First-principles data

1. wurtzite MgTe [P63mc], +4.5% shear strain between [11-20] and [0001]: PET-OMat-S (machine-learned potential) Tr(κL)/3 at 300 K 11.11 W/mK, in-plane (⊥ c) lattice thermal conductivity at 300 K 10.71 W/mK, κL along the c axis at 300 K 11.92 W/mK, lattice thermal conductivity (κxx + κyy + κzz)/3 at 300 K with one isotope per element 11.55 W/mK
2. cubic zinc telluride: DFT-r2SCAN Tr(κL)/3 at 300 K 20.38 W/mK, lattice thermal conductivity (κxx + κyy + κzz)/3 at 300 K with one isotope per element 21.35 W/mK; vs experimental value: thermal conductivity = 18 W/(m K) (300 K, lattice part)
3. ordered Al0.25Ga0.75N [Pm-3m, no. 221]: DFT-r2SCAN Tr(κL)/3 at 300 K 20.14 W/mK, lattice thermal conductivity (κxx + κyy + κzz)/3 at 300 K with one isotope per element 20.24 W/mK
4. B8As7P [P3m1]: DFT-r2SCAN Tr(κL)/3 at 300 K 321.1 W/mK, in-plane (⊥ c) lattice thermal conductivity at 300 K 328.1 W/mK, κL along the c axis at 300 K 306.9 W/mK, lattice thermal conductivity (κxx + κyy + κzz)/3 at 300 K with one isotope per element 341.2 W/mK
5. IGZO [R3m, no. 160], uniaxial [0001] strain of +1%: PET-OMAD-S+D3(BJ) (machine-learned potential) Tr(κL)/3 at 300 K 18.91 W/mK, in-plane (⊥ c) lattice thermal conductivity at 300 K 23.05 W/mK, κL along the c axis at 300 K 10.64 W/mK, lattice thermal conductivity (κxx + κyy + κzz)/3 at 300 K with one isotope per element 19.40 W/mK
6. ordered Al0.5Ga0.5N [P4/mmm, no. 123], (3+3) SL: DFT-r2SCAN Tr(κL)/3 at 300 K 16.42 W/mK, in-plane (⊥ c) lattice thermal conductivity at 300 K 17.96 W/mK, κL along the c axis at 300 K 13.33 W/mK, lattice thermal conductivity (κxx + κyy + κzz)/3 at 300 K with one isotope per element 16.50 W/mK
7. skippenite (Bi2Se2Te) [R-3m], at 1.5 GPa: PET-MAD-S 1.6+D3(BJ) (machine-learned potential) Tr(κL)/3 at 300 K 2.536 W/mK, in-plane (⊥ c) lattice thermal conductivity at 300 K 2.982 W/mK, κL along the c axis at 300 K 1.643 W/mK, lattice thermal conductivity (κxx + κyy + κzz)/3 at 300 K with one isotope per element 2.560 W/mK; vs experimental value: Bi2Se2Te (R-3m): thermal conductivity = 1.45 W/(m K) (n-type, conductivity 8.3e4 S/m), thermal conductivity = 1.45 W/(m K) (total, n-type)
8. emplectite (CuBiS2): PET-MAD-S 1.6 (machine-learned potential) Tr(κL)/3 at 300 K 2.253 W/mK, lattice thermal conductivity (κxx + κyy + κzz)/3 at 300 K with one isotope per element 2.256 W/mK; vs experimental value: thermal conductivity = 0.5 W/(m K) (300 K)